First-principles data

KSbSe2 (P2/c), Bi substituting for Se (site 2 of 2), 1 in 16 / DFT-PBE / cell length a 6.658 Å / unit-cell parameter b 6.731 Å / lattice constant c 13.62 Å / ⟨d_NN⟩ at the dopant site 2.947 Å / relative variation of the volume per atom 1.954 %
Sc2PCl3 (P4/mmm), S substituting for Cl (4-fold site), 16.7% S / DFT-r2SCAN (remark: doubtful) / electronic DOS in a window of about ±0.4 eV centered on the Fermi energy 0.304 states/eV per atom
NiAl, (110)-oriented film, approximately 14 Å thick, with Ti on the outermost Al sites / DFT-PBE / electronic DOS in a window of about ±0.2 eV centered on the Fermi energy 0.547 states/eV per atom
TiNbC (P3m1) / DFT-PBEsol / cell length a 3.058 Å / lattice constant c 4.896 Å / theoretical density 6.399 g/cc / mean nearest-neighbour distance 2.135 Å / shortest interatomic contact 2.116 Å
orthorhombic ordered Ba₀.₅Sr₀.₅TiO₃ (#25) / SevenNet-0 (machine-learned potential) / cell volume per atom 12.9 Å3/atom
ZrB2 (Cmmm) / DFT-PBE / cell volume per atom 10.2 Å3/atom [experimental value: ZrB2 (P6/mmm): volume 10.18 Å³/atom (diffraction)]
triclinic Au₆CdZrSe₄S₂ (#1) / DFT-PBEsol / average distance d_avg from S to the 3 nearest atoms 2.464 Å
orthorhombic Nb₂MoSi₆ (#21), neutral Mo vacancy (VMo), calculated in a cell of 36 atoms / rSCAN / electronic DOS in a window of about ±0.4 eV centered on the Fermi energy 0.315 states/eV per atom
rhombohedral InGa₆As₂Sb₅ (#160), substitutional Se impurity at the Sb site (SeSb) (site 2 of 5), 20% Se-doped / DFT-r2SCAN / cell length a 4.314 Å / lattice constant c 72.15 Å / average nearest-neighbor distance at the 4-coordinate dopant site 2.558 Å / relative variation of the volume per atom -0.853 %
W2SSe3 (C2/m) / PBE+D3(BJ) / cell volume per atom 19.3 Å3/atom
GeSi3 (Pmma) / DFT (LDA) / cell volume per atom 20.6 Å3/atom
Hf2ZrC3 (P-3m1), neutral Hf vacancy, 24-atom cell, from the pure elements / MACE-MPA-0 (machine-learned potential) / energy of formation 8.24 eV